At the r2SCAN level, Zn3HgSe2Te2 (Amm2) shows a calculated Eg (direct) of 0.806 eV.
At the PBEsol level, Cs2RbTl3I6 (C2/m) (-3.6% biaxial strain in (001), no Poisson relaxation) shows a calculated Eg (direct) of 2.878 eV.
According to LDA, In2BAs3 (I4/mmm) (remark: doubtful) has a density of states N(E) averaged over approximately EF ± 0.2 eV of 0.532 states/eV per atom.
At the PBEsol level, MoB (I41/amd) shows an atomic volume of 10.2 Å^3/atom. When it is measured, the volume is 10.23 Å³/atom (diffraction).
At the vdW-DF-cx level, TaWCoAl6 (P2) shows a density of states N(E) averaged over approximately EF ± 0.2 eV of 0.490 states/eV per atom.
At the r2SCAN level, Cs2Ba2AsSb (P4mm) shows an atomic volume of 49.5 Å^3/atom.
According to LDA, InF (Fm-3m) has a directionally averaged hole effective mass (harmonic mean) of 0.113 m_e.
At the HSE06 level, Mn2Fe3Ge (P63/mmc) shows a total magnetic moment per atom of 2.77 Bohr magnetons per atom.
According to rVV10, Ga3N2Sb (R32) has an atomic volume of 23.4 Å^3/atom.
At the PET-MAD-S 1.6 (machine-learned potential) level, Pb2CdS2Se (C2/m) shows an atomic volume of 25.5 Å^3/atom.
At the vdW-DF3-opt2 level, B3 BeS shows an atomic volume of 14.3 Å^3/atom.
At the r2SCAN level, PtPdSi2 (P21/m) ((100) in-plane biaxial strain of -1%) shows a cell length a of 5.632 angstrom, a lattice parameter b of 3.525 angstrom, a c of 5.964 angstrom, a D_calc of 10.03 g/cc, a mean NN distance of 2.428 angstrom and a shortest Pd nearest-neighbour distance of 2.426 angstrom.
At the PBEsol+DMFT level, LaNi2C4 (I41/amd) shows a max. long-lived d moment (PM state) of 0.042 μ_B, a largest instantaneous d-shell magnetic moment of 0.925 μ_B and a quasiparticle mass enhancement factor m*/mb of 1.063.
At the r2SCAN level, MgCd2ZnSe4 (P-42m) (remark: without LO-TO splitting) shows a highest phonon wavenumber at q = 0 (without LO–TO splitting) of 285 1/cm.
At the LDA level, VNb2WSe8 (Pmm2) shows a density of states N(E) averaged over approximately EF ± 0.4 eV of 0.609 states/eV per atom and a largest local spin magnetic moment μ_spin of 0.745 μ_B.
According to r2SCAN, Ru4Fe2NiAl7 (C2/m) has a total magnetic moment per atom of 0.22 Bohr magnetons per atom.
According to r2SCAN, Sc5RuAg4 (P4/mmm) has a D_calc of 6.580 g/cc, a mean NN distance of 2.894 angstrom, a cell length a of 3.317 angstrom, a c of 17.37 angstrom and an avg. NN distance at the Ru site (8 neighbors) of 2.791 angstrom.
At the WC level, EuMgBi2 (I4/mmm) (remark: doubtful: the average over energy may be far from the value at the Fermi level itself, and can even change the other way) shows a density of states N(E) averaged over approximately EF ± 0.2 eV of 1.106 states/eV per atom and a spin polarization near the Fermi level of 87.96 %.
According to HSE06, CoCu2Sb8 (P-1) has a density of states N(E) averaged over approximately EF ± 0.4 eV of 0.318 states/eV per atom.
According to r2SCAN, Ga2GeSe5 (Cmcm) (remark: doubtful: the k-mesh, or the interpolation on it, may be too coarse) has a reflectivity R(λ = 589 nm) of 26.18 %, an index of refraction n for 589 nm light of 2.927, a k (589 nm) of 0.663, an index of refraction n for 193 nm light of 1.281 and a k (193 nm) of 1.686.
At the SevenNet-l3i5 (machine-learned potential) level, Zr3Fe2Ni (I4/mmm) shows a C44 of 15.55 GPa, a Poisson's ratio (Hill) of 0.413, a vL (polycrystal) of 4.998 km s⁻¹, a polycrystalline shear wave velocity of 1.923 km s⁻¹ and a Debye characteristic temperature from elastic data of 256.3 K.
According to r2SCAN, Zr2MnIn (P4/mmm) (P = 7.5 GPa) has a total magnetic moment per atom of 0.74 Bohr magnetons per atom.
According to DD-r2SCANH, AlGaO3 (C2/c) ((001) in-plane biaxial strain of +1.6%) has a calculated Eg of 6.16 eV. Experiment gives AlGaO3 (alloy, R-3c) a band gap of 6.45 eV (film, XPS energy-loss onset).
According to r2SCAN, Ag2FeCuSb2O8 (P-4) has a density of states N(E) averaged over approximately EF ± 0.4 eV of 0.160 states/eV per atom, a spin polarization near the Fermi level of -86.72 %, a shear modulus (VRH average) of 14.91 GPa, a Hill-averaged Young's modulus of 41.11 GPa, a C11 of 151.9 GPa and a C12 of 78.41 GPa.